{"formula": "Rb3KCd2Pb2", "sg": "Pm, No. 6", "xc": "PET-OMAD-S (machine-learned potential)", "ΔEf [eV/atom]": -0.2}
{"formula": "In2Al2STe3", "sg": "P3m1, No. 156", "case": "-1% biaxial strain in the (0001) plane", "xc": "HSE06+D3", "theoretical minimum vertical band gap [eV]": 1.379, "strain energy per atom [meV per atom]": 1.674, "mean in-plane normal stress in the tension-positive convention [GPa]": -0.857}
{"formula": "SrMgAg2In2", "sg": "P-3m1, No. 164", "case": "+0.5% biaxial strain in the (0001) plane", "xc": "HSE12s", "theoretical band-gap energy [eV]": 0.0}
{"formula": "Sr4P2ClI", "sg": "R-3m, No. 166", "xc": "vdW-DF3-opt2", "remark": "doubtful: it includes the strain energy of another functional's geometry", "ΔEf [eV/atom]": -1.7}
{"formula": "LiGeBiS3", "sg": "P3m1, No. 156", "xc": "DFT (r2SCAN)", "elastic stiffness c13 [GPa]": 23.02, "elastic stiffness c33 [GPa]": 59.80, "elastic stiffness c44 [GPa]": 6.16, "νH": 0.346}
{"formula": "C6H2B2F2Se4", "sg": "P-1, No. 2", "xc": "rVV10", "lowest optical-branch frequency at the BZ center (negative for an imaginary mode) [1/cm]": 34.64}
{"formula": "Hf2ZrVN4", "sg": "Pmmm, No. 47", "xc": "MS1", "ΔEf [eV/atom]": -1.6}
{"formula": "AuAgIn2", "sg": "P3m1", "xc": "DFT (LDA)", "average DOS within approximately ±0.2 eV of the Fermi level [states/eV per atom]": 0.388, "mean Fermi velocity ⟨vF⟩ [10⁵ m/s]": 8.048}
{"formula": "CaAg2Al", "sg": "P6_3/mmc, No. 194", "xc": "DFT (PBEsol)", "average DOS within approximately ±0.2 eV of the Fermi level [states/eV per atom]": 0.402}
{"formula": "BaAuAg", "sg": "C2/m, No. 12", "case": "-2.25% uniaxial strain along [100], other dimensions held", "xc": "DFT (r2SCAN)", "theoretical band-gap energy [eV]": 0.0}
{"formula": "zirconium disilicide (ZrSi2)", "sg": "Cmcm, No. 63", "case": "+1.5% uniaxial strain along [100]", "xc": "DFT (r2SCAN)", "strain energy per atom [meV per atom]": 2.419, "axial stress under uniaxial loading (tensile positive) [GPa]": 3.068}
{"formula": "Cs3H2F", "sg": "Cmmm, No. 65", "xc": "DFT (PBEsol)", "ΔEf [eV/atom]": -1.0}
{"formula": "Mg2Ge3", "sg": "C2/m", "xc": "DFT (r2SCAN)", "average DOS within approximately ±0.2 eV of the Fermi level [states/eV per atom]": 0.383}
{"formula": "BaBiPS4", "sg": "C2/m, No. 12", "xc": "DFT (PBEsol)", "ΔEf [eV/atom]": -0.8}
{"formula": "KRuAlH6", "sg": "P312, No. 149", "xc": "DFT (PBEsol)", "Voigt–Reuss–Hill shear modulus [GPa]": 21.40, "E_VRH [GPa]": 55.80, "elastic stiffness c11 [GPa]": 122.0, "elastic stiffness c12 [GPa]": 46.74, "elastic stiffness c13 [GPa]": 15.84}
{"formula": "Ba2In5Al3", "sg": "P-4m2, No. 115", "case": "at 1.5 GPa", "xc": "mTASK", "theoretical band-gap energy [eV]": 0.0}
{"formula": "TiNb2C2", "sg": "P4/mbm, No. 127", "xc": "PET-OMat-S (machine-learned potential)", "volume [Å³/atom]": 12}
{"formula": "HfZr2SiO8", "sg": "Pmmn, No. 59", "xc": "DFT (r2SCAN)", "remark": "doubtful", "average electron effective mass [m0]": 1.05}
{"formula": "Cu2SnBi", "sg": "P-6m2, No. 187", "xc": "PET-OMat-S (machine-learned potential)", "volume [Å³/atom]": 21}
{"formula": "Ti4AuC2As", "sg": "P-6m2", "xc": "DFT (r2SCAN)", "ΔEf [eV/atom]": -0.9}
{"formula": "PdRuF6", "sg": "P312, No. 149", "xc": "hybrid DFT (HSE06)", "largest atomic spin magnetic moment [μ_B]": 1.539}
{"formula": "BaYAg4", "sg": "F-43m, No. 216", "xc": "PET-OMAD-S (machine-learned potential)", "ΔEf [eV/atom]": -0.1}
{"formula": "SmMnGe", "sg": "P4/nmm, No. 129", "xc": "MS-B86bl", "average DOS within approximately ±0.2 eV of the Fermi level [states/eV per atom]": 2.173, "degree of spin polarisation around EF [%]": 51.48, "largest atomic spin magnetic moment [μ_B]": 5.511}
{"formula": "C12O12Ru4S4", "sg": "I-43m, No. 217", "case": "at 4.5 GPa", "xc": "rVV10", "average electron effective mass [m0]": 2.48}
{"formula": "PbMnZnF6", "sg": "P312, No. 149", "xc": "PBEsol+U", "magnetic moment [μB/atom]": 0.6}
{"formula": "cesium lead iodide (CsPbI3)", "sg": "Cmcm, No. 63", "xc": "DFT (r2SCAN)", "ΔEf [eV/atom]": -1.3, "experiment": "CsPbI3 (Pnma): formation enthalpy -538.9 kJ/mol, or -1.117 eV/atom (solution calorimetry in DMSO)"}
{"formula": "RbK4CuAs2", "sg": "R-3m, No. 166", "xc": "DFT (PBEsol)", "bulk elastic modulus [GPa]": 19}
{"formula": "SrGaSiH", "sg": "P3m1, No. 156", "case": "+2.4% biaxial strain in the (10-10) plane, other dimensions held", "xc": "rev-vdW-DF2", "strain energy per atom [meV per atom]": 7.861, "mean in-plane normal stress in the tension-positive convention [GPa]": 2.742}
{"formula": "Ti6Ga2C", "sg": "Fm-3m, No. 225", "xc": "MACE-MPA-0 (machine-learned potential)", "remark": "without LO-TO splitting", "maximum zone-center phonon frequency (no LO-TO splitting) [1/cm]": 518}
{"formula": "La2Ni3MnGe4", "sg": "P-4m2, No. 115", "xc": "AM05", "magnetic moment [μB/atom]": 0.3}
{"formula": "bismuth sulfide (Bi2S3)", "sg": "R-3c, No. 167", "xc": "hybrid DFT (HSE06)", "theoretical minimum vertical band gap [eV]": 2.101, "experiment": "Bi2S3 (Pnma): smallest direct gap 1.7 eV (electrodeposited film)"}
{"formula": "PtTiMoS6", "sg": "P3m1", "case": "on the lattice of PtSnMoS6", "xc": "rev-vdW-DF2", "average DOS within approximately ±0.2 eV of the Fermi level [states/eV per atom]": 0.271}